First-principles data

aluminum arsenide (AlAs), (101̄0) thin film, t ≈ 14 Å, outermost As atoms replaced with P by PBE+D3(BJ) -> electron affinity 4.05 eV
(100) B19 MoPt surface, 4.5 Å thick layer by PBE -> density of states within about 0.2 eV of the Fermi level 1.252 states/eV per atom
Li₂GaAlGe₂ [R3m], neutral point defect Al_Ga, 24-site supercell, all Δμ = 0 relative to the elemental phases by r2SCAN (remark: doubtful: it includes the strain energy of another functional's geometry) -> defect formation energy -0.10 eV
orthorhombic tin monosulfide [Pnma], 2D sheet, 1 monolayer by LDA (remark: doubtful: it includes the strain energy of another functional's geometry) -> energy of formation -0.42 eV/atom
(112̄0) SnSi₃ surface [P3m1], 8.1 Å thick hydrogen-passivated film by HSE06 -> calculated smallest direct gap 2.583 eV
ruthenium (Ru), (001) thin film, t ≈ 9 Å, outermost Ru atoms replaced with Ni by PBEsol -> mean distance to the nearest neighbour 2.528 Å, height between the outermost atoms 7.040 Å, distance from a replaced site to the nearest atom of the rest of the film 2.493 Å
ZrNi₅ [F4̄3m], neutral point defect Zr_Ni (16-fold site), 24-atom cell, Zr-rich growth conditions by optB88-vdW (remark: doubtful: it includes the strain energy of another functional's geometry) -> defect formation energy -0.70 eV
Ta₄MoS₁₀ [Cm], 2D sheet, 2 monolayers by r2SCAN -> work function 6.03 eV
GeSiO₄ [Cmmm] by PBEsol -> lattice constant a 6.064 Å, lattice constant b 6.130 Å, lattice constant c 2.782 Å, density 5.290 g/cm³, mean distance to the nearest neighbour 1.808 Å, shortest distance between two atoms 1.797 Å
(010) Sc₄AlN₅ surface [Immm], 4.4 Å thick layer by r2SCAN -> electron affinity 2.44 eV
(101̄0) layered hexagonal aluminum nitride surface, 11.5 Å thick layer by PBE+D3 -> calculated smallest direct gap 1.741 eV; vs measured: AlN (F-43m): smallest direct gap = 5.93 eV (film, spectroscopic ellipsometry)
Ga₂TeSe [P3̄m1], 2D sheet, 3 monolayers by PBE+D3(BJ) -> cleavage energy 0.31 J/m2
(100) AgCu₂Sn surface [P2₁/m], 10.0 Å thick layer by PBEsol -> density of states within about 0.2 eV of the Fermi level 0.359 states/eV per atom
WMoSi4 [Cmmm], (010) surface, 15.6 Å film by PBE -> work function 4.46 eV
Ag₅PS₄ [Cmc2₁] by PBEsol -> energy of formation -0.09 eV/atom
Pb₃S₂Se [P1̄], neutral point defect Se_Pb (next to 5 S and 1 Se), 36-site supercell, all Δμ = 0 relative to the elemental phases by PET-OMat-S (machine-learned potential) -> defect formation energy 2.53 eV
SnGeSi₁₄ [P4̄m2] by HSE06 -> calculated widest gap near the Fermi level 0.896 eV, calculated gap between filled and empty levels 0.896 eV
(010) HfTiSi₄ surface [Amm2], 5.4 Å thick layer by PBEsol -> work function 4.55 eV
GdPd₂P₂ [I4/mmm], point defect Pt_Pd, sublattice concentration 1/10 by r2SCAN -> density of states within about 0.4 eV of the Fermi level 0.289 states/eV per atom, spin polarisation near the Fermi level -3.64 %, net spin moment of the cell 34.99 μB, largest spin moment on one atom 7.035 μB
Si2CGe [R3m] by PBE -> density of states within about 0.2 eV of the Fermi level 0.239 states/eV per atom, mean Fermi velocity 8.175 10⁵ m/s
(0001) quartz-type germanium dioxide surface, 7.5 Å thick layer by HSE06@PBE -> calculated band gap 4.80 eV; vs measured: bulk GeO2 (hexagonal, quartz type, P3121): band gap = 6.6 eV
indium monosulfide (InS) [P6₃/mmc] by PBEsol -> hole mass (harmonic mean over directions) 0.234 m_e
Cd5Hg3SSeTe6 [P1] by r2SCAN -> hole mass (harmonic mean over directions) 0.106 m_e, energy of mixing from Cd8SSeTe6 and Hg8SSeTe6 in the Pmm2 structure -1.332 meV/atom
molybdenum mononitride (MoN) [P3m1], neutral point defect V_Mo, 36-atom supercell by PBEsol -> density of states within about 0.4 eV of the Fermi level 0.445 states/eV per atom